Simulation summary

DFT-r2SCAN predicts that tetragonal WNb<sub>3</sub> in P4/mmm, tetragonal has a bulk elastic modulus of 203 GPa. DFT-PBEsol gives trigonal TaMo<sub>2</sub> in P-3m1, trigonal an elastic constant C<sub>13</sub> of 201.1 GPa, an elastic constant C<sub>33</sub> of 352.4 GPa, an elastic constant C<sub>44</sub> of 122.3 GPa, a Drude plasma energy ħω_p averaged over directions of 7.674 eV, a basal-plane Drude plasma energy ħω_p of 7.540 eV and a Drude plasma energy ħω_p along the c axis of 7.934 eV. DFT-PBEsol gives Heusler ScCu<sub>2</sub>Ga a DOS within ~0.2 eV of E<sub>F</sub> of 0.343 states/eV per atom, a mean magnitude of the group velocity on the Fermi surface of 5.997 10⁵ m/s, an arithmetic mean of the Voigt and Reuss shear moduli of 43.30 GPa, a Hill-averaged Young's modulus of 115.9 GPa, an elastic constant C<sub>11</sub> of 151.2 GPa and an elastic constant C<sub>12</sub> of 103.9 GPa. DFT-PBEsol predicts that tetragonal ordered Mg<sub>0.5</sub>Hg<sub>0.5</sub>Se in P-4m2, tetragonal has a calculated smallest direct gap of 0.563 eV. PBEsol on HSE06 bands with spin–orbit coupling predicts that wurtzite InN in P6<sub>3</sub>mc, hexagonal has a μ<sub>h</sub>,ab (300 K) of 56.92 cm² V⁻¹ s⁻¹, a c-axis hole mobility at 300 K of 42.40 cm² V⁻¹ s⁻¹, an average hole drift mobility in the plane of strain at 300 K of 56.92 cm² V⁻¹ s⁻¹ and a hole mobility μ<sub>h</sub> normal to the plane of strain at 300 K of 42.40 cm² V⁻¹ s⁻¹. Measurements on InN (P63mc) find a hole mobility of 30 cm²/(V s) (wurtzite, 300 K). DFT-r2SCAN predicts that LaAlGe in I41md (remark: doubtful) has a DOS within ~0.2 eV of E<sub>F</sub> of 0.156 states/eV per atom. DFT-PBEsol gives trigonal YAlN<sub>2</sub> in P3m1, trigonal ((0001) plane strained biaxially by +1%) a (0001) out-of-plane strain of -1.143 %. SevenNet-0 (machine-learned potential) gives L10 PdCd an arithmetic mean of the Voigt and Reuss shear moduli of 19.39 GPa, a Hill-averaged Young's modulus of 55.03 GPa, an elastic constant C<sub>11</sub> of 125.6 GPa, an elastic constant C<sub>12</sub> of 100.3 GPa, an elastic constant C<sub>13</sub> of 112.7 GPa and an elastic constant C<sub>33</sub> of 125.1 GPa. rev-vdW-DF2 gives CrB-type NiB ((001) plane strained biaxially by +2%) a V/N of 8.2 Å3/atom. As measured, unstrained NiB (Cmcm) has a volume of 8.02 Å³/atom (diffraction). DFT-PBEsol predicts that ZrP2 in P6/mmm has a ρλ perpendicular to the c-axis of 5.873 10⁻¹⁶ Ω m² and a ρ<sub>0</sub> × λ (∥ c) of 8.888 10⁻¹⁶ Ω m². HSE06@PBE gives B3N2P in I-4m2 (-2% biaxial strain in the (100) plane) a calculated smallest direct gap of 2.201 eV. DFT-PBEsol predicts that B11 ZrAg (+2.4% strain applied along the [110] axis) has an a of 3.487 angstrom, a unit cell dimension c of 6.440 angstrom, a mass per unit volume of 8.446 g cm⁻³, an average nearest-neighbor distance of 2.868 angstrom, a shortest bond length from Zr to its first coordination sphere of 2.887 angstrom and a largest Zr–ligand distance in the first coordination shell of 3.487 angstrom. Experimentally, unstrained ZrAg (TiCu type (B11), P4/nmm) has a = 3.47 Å. LAK gives ceria (CeO<sub>2</sub>) (-2% strain applied along the [111] axis) a V/N of 13.8 Å3/atom. In experiments on unstrained CeO2 (Fm-3m), the volume is 13.19 Å³/atom (295 K, diffraction). PET-MAD-S 1.6 (machine-learned potential) predicts that hexagonal TaV<sub>2</sub>N<sub>3</sub> in P-6m2, hexagonal has a lowest optical phonon frequency at Γ (imaginary shown as negative) of 173.3 cm-1. BLYP predicts that rock-salt ZrC in Fm-3m has a V/N of 13.5 Å3/atom. When it is measured, the volume is 12.98 Å³/atom (298 K, diffraction). DFT-HSE06 gives cubic ordered ZnSe<sub>0.25</sub>S<sub>0.75</sub> in P-43m, cubic (remark: doubtful: it includes the strain energy of another functional's geometry) a ΔH<sub>mix</sub> relative to ZnSe (F-43m) and ZnS (F-43m) of 7.151 meV atom⁻¹. DFT-PBEsol gives cubic NaIn<sub>2</sub> in Fd-3m, cubic a mass per unit volume of 5.162 g cm⁻³, an average nearest-neighbor distance of 3.239 angstrom, an a of 8.663 angstrom and a mean bond length between the In site and its 6 nearest neighbours of 3.063 angstrom. TPSS gives TiS2 in I41/amd (remark: doubtful) a DOS within ~0.2 eV of E<sub>F</sub> of 0.131 states/eV per atom. PBE0 gives tetragonal Sc<sub>2</sub>AlN<sub>3</sub> in I4/mmm, tetragonal a calculated energy band gap of 2.02 eV. PW91 predicts that rhombohedral MgGeN<sub>2</sub> in R-3m, rhombohedral (+3% biaxial strain parallel to (0001), zero out-of-plane strain) has a hole effective mass (harmonic mean over directions) of 0.474 mₑ, an elastic strain energy of 26.36 meV atom⁻¹ and an average in-plane normal stress (+ tensile, − compressive) of 13.71 GPa. DFT-PBEsol predicts that D022 TaAl<sub>3</sub> (under 3 GPa pressure) (remark: doubtful) has a bulk resistivity at room temperature of 21.9 μΩ·cm. As measured, TaAl3 (I4/mmm) at ambient pressure has a resistivity of 141.9 μΩ cm. DFT-PBEsol gives cubic VH<sub>2</sub> in Fm-3m, cubic (with the lattice vectors of NbH<sub>2</sub>) a DOS within ~0.2 eV of E<sub>F</sub> of 0.652 states/eV per atom, a mean magnitude of the group velocity on the Fermi surface of 2.659 10⁵ m/s and a largest atomic spin magnetic moment of 0.000 μB. DFT-PBEsol predicts that GaAl2N3 in I4/mmm (+2% uniaxial strain along [100]) has a lowest optical phonon frequency at Γ (imaginary shown as negative) of 195.4 cm-1, a directionally averaged lattice thermal conductivity κ<sub>L</sub> at 300 K of 22.69 W m⁻¹ K⁻¹, a κ<sub>lat</sub> ⊥ c at 300 K of 25.74 W m⁻¹ K⁻¹ and an isotopically pure lattice thermal conductivity κ<sub>pure</sub> at 300 K, averaged over x, y and z of 22.80 W m⁻¹ K⁻¹. LAK predicts that cubic Mg<sub>3</sub>PbS<sub>4</sub> in Pm-3m, cubic has a V/N of 20.9 Å3/atom.